First-principles data

Q: What does r²SCAN+D3(BJ) give for ZrMoS4 (space group P-6m2, #187)?
A: The heat of formation is -1.25 eV atom⁻¹.

Q: What does GGA-PBE give for Pd3Ni4 (space group R-3m, #166) (ferromagnetically ordered) (remark: doubtful: it includes the strain energy of another functional's geometry)?
A: The heat of formation is 0.08 eV atom⁻¹.

Q: What does GGA-PBEsol give for CuTe (space group F-43m)?
A: The heat of formation is 0.01 eV atom⁻¹.
Experimentally, CuTe (Pmmn) has a formation enthalpy of -23.5 kJ/mol, or -0.122 eV per atom (give or take 0.016, at 298 K, from the electromotive force of cells).

Task: estimate the PBE+D3(BJ) result for ScInSe2Te (space group R3m).
Answer: heat of formation -0.94 eV atom⁻¹

Task: estimate the GGA-PBE result for ZrCo6Ge3Si3 (space group P-6m2, #187).
Answer: heat of formation -0.41 eV atom⁻¹

Task: estimate the GGA-PBEsol result for TaS4 (space group P4/mcc, #124).
Answer: heat of formation -0.65 eV atom⁻¹

Q: What does GGA-PBEsol give for ZrWTi2N4 (space group P-3m1, #164)?
A: The heat of formation is -1.30 eV atom⁻¹.

Task: estimate the rVV10 result for MgGe3Zn2O6 (space group P3m1, #156).
Answer: heat of formation -1.42 eV atom⁻¹